Computed values

At the LDA level, alpha-Pt2Si (biaxial ε_∥ = -0.5%, (001) plane) shows a density of states within about 0.2 eV of the Fermi energy of 0.239 states/eV per atom, an avg. Fermi velocity v_F of 10.91 10⁵ m/s, a strain energy of 0.886 meV per atom and a ⟨σ_∥⟩ (tension positive) of -1.908 GPa.

According to PBE0@PBE, InGaAl2N4 (I-4) has a calculated smallest direct gap of 3.899 eV.

At the PET-MAD-S 1.6 (machine-learned potential) level, InAlN2 (P3m1) shows a volume per atom of 12.9 A^3/atom.

At the PBE level, B4PN3 (P-43m) shows a total (electronic + ionic) dielectric constant of 8.5.

At the PBEsol level, PdAsS (P2_13, cubic) shows a volume per atom of 17.3 A^3/atom. In experiments on it, the volume is 17.56 Å³/atom (diffraction).

At the PBE level, B3 BeTe shows a harmonic average of the effective mass of holes over crystal directions of 0.267 mₑ.

At the PBEsol level, AlB2-type HfB2 (P6/mmm, hexagonal) (pressurized to 2.5 GPa) shows a volumetric change of -0.924 %.

According to PET-OMat-S+D3(BJ) (machine-learned potential), ScAlN2 (R3m) has a formation energy of -1.53 eV per atom.